{"compound": "V2GeC MAX phase", "measured": "a = 3, c = 12.25 Å (MAX phase)", "method": "vdW-DF2", "lattice parameter a [Å]": 3.099, "c lattice constant [Å]": 12.307}
{"compound": "cubic EuOs4Sb12", "space_group": "#204", "measured": "a = 9.319 Å (filled skutterudite)", "method": "r2SCAN", "lattice parameter a [Å]": 9.372}
{"compound": "Ba4B11O20F", "space_group": "Cmc21", "measured": "a = 18.811, b = 10.715, c = 8.603 Å (296 K, diffraction, on the paper's own axes)", "method": "revPBE+D3", "lattice parameter a [Å]": 18.986, "b-axis length [Å]": 10.771, "c lattice constant [Å]": 8.682}
{"compound": "corundum-type Mg4Ta2O9", "space_group": "#165", "measured": "a = 5.161, c = 14.043 Å", "method": "HSEsol", "lattice parameter a [Å]": 5.125, "c lattice constant [Å]": 13.921}
{"compound": "cubic Ag7AsS6", "space_group": "#198", "measured": "a = 10.475 Å (diffraction)", "method": "r2SCAN", "lattice parameter a [Å]": 10.510}
{"compound": "α-ThSi2-type LaSi2", "space_group": "I41/amd", "measured": "a = 4.281, c = 13.75 Å (α-ThSi2 type)", "method": "PBE0", "lattice parameter a [Å]": 4.398, "c lattice constant [Å]": 13.453}
{"compound": "orthorhombic Ca2Ge", "measured": "a = 7.734, b = 4.834, c = 9.069 Å (diffraction, on the paper's own axes)", "method": "r2SCAN", "lattice parameter a [Å]": 7.654, "b-axis length [Å]": 4.832, "c lattice constant [Å]": 9.015}
{"compound": "NaB15", "space_group": "Imma", "measured": "a = 5.847, b = 10.298, c = 8.415 Å (diffraction, on the paper's own axes)", "method": "vdW-DF-cx", "lattice parameter a [Å]": 5.844, "b-axis length [Å]": 10.302, "c lattice constant [Å]": 8.434}
{"compound": "orthorhombic YGa", "space_group": "#63", "measured": "a = 4.302, b = 10.86, c = 4.073 Å (on the paper's own axes)", "method": "PBEsol", "lattice parameter a [Å]": 4.281, "b-axis length [Å]": 10.786, "c lattice constant [Å]": 4.016}
{"compound": "cubic Yb2CdS4", "space_group": "#227", "measured": "a = 11.056 Å (X-ray powder diffraction)", "method": "BEEF-vdW", "lattice parameter a [Å]": 11.329}
{"compound": "D019 YAl3", "space_group": "#194", "measured": "a = 6.299, c = 4.584 Å (hexagonal, low-temperature)", "method": "BEEF-vdW", "lattice parameter a [Å]": 6.303, "c lattice constant [Å]": 4.567}
{"compound": "skutterudite RhSb3", "measured": "a = 9.23 Å (CoAs3 type)", "method": "optB86b-vdW", "lattice parameter a [Å]": 9.322}
{"compound": "full-Heusler Ni2HfSn", "space_group": "#225", "measured": "a = 6.237 Å (AlCu2Mn type, powder)", "method": "vdW-DF2", "lattice parameter a [Å]": 6.434}
{"compound": "cubic SrF2", "space_group": "Fm-3m", "measured": "a = 5.78 Å", "method": "optB88-vdW", "lattice parameter a [Å]": 5.815}
{"compound": "monoclinic NaBa2Cu3S5", "space_group": "#12", "method": "r2SCAN", "lattice parameter a [Å]": 16.522, "b-axis length [Å]": 5.526, "c lattice constant [Å]": 10.400, "unit-cell angle β [degrees]": 98.46}
{"compound": "gamma-CsPbI3", "space_group": "#62", "measured": "a = 10.45, b = 4.796, c = 17.76 Å (295 K, diffraction, on the paper's own axes)", "method": "revPBE+D3", "lattice parameter a [Å]": 8.951, "b-axis length [Å]": 12.556, "c lattice constant [Å]": 8.517}
{"compound": "Nb5Ge3", "space_group": "I4/mcm", "measured": "a = 10.165, c = 5.135 Å (tetragonal, X-ray diffraction)", "method": "r2SCAN", "lattice parameter a [Å]": 10.189, "c lattice constant [Å]": 5.139}
{"compound": "gamma-CuBr", "measured": "a = 5.69 Å (zinc blende, 300 K, X-ray diffraction)", "method": "revTPSS", "lattice parameter a [Å]": 5.651}
{"compound": "Cr3Ir", "space_group": "Pm-3n", "measured": "a = 4.685 Å (A15)", "method": "PBE", "lattice parameter a [Å]": 4.670}
{"compound": "cubic BaF2", "space_group": "#225", "measured": "a = 6.2 Å (cubic, 300 K)", "method": "RPBE", "lattice parameter a [Å]": 6.358}
{"compound": "Sm4GaSbS9", "space_group": "Aea2", "measured": "a = 13.64, b = 13.983, c = 14.166 Å (293 K, diffraction, on the paper's own axes)", "method": "LAK", "lattice parameter a [Å]": 13.852, "b-axis length [Å]": 14.315, "c lattice constant [Å]": 14.520}
{"compound": "cubic Li2Pt3B", "space_group": "#212", "measured": "a = 6.755 Å", "method": "r2SCAN+rVV10", "lattice parameter a [Å]": 6.767}
{"compound": "monoclinic Na2CdGe2S6", "space_group": "#9", "method": "HSE06", "lattice parameter a [Å]": 7.444, "b-axis length [Å]": 12.718, "c lattice constant [Å]": 11.690, "unit-cell angle β [degrees]": 98.97}
{"compound": "orthorhombic TiOCl", "space_group": "#59", "measured": "a = 3.38 Å (single crystal, X-ray diffraction, on the paper's own axes)", "method": "LAK", "lattice parameter a [Å]": 3.455, "b-axis length [Å]": 3.776, "c lattice constant [Å]": 8.018}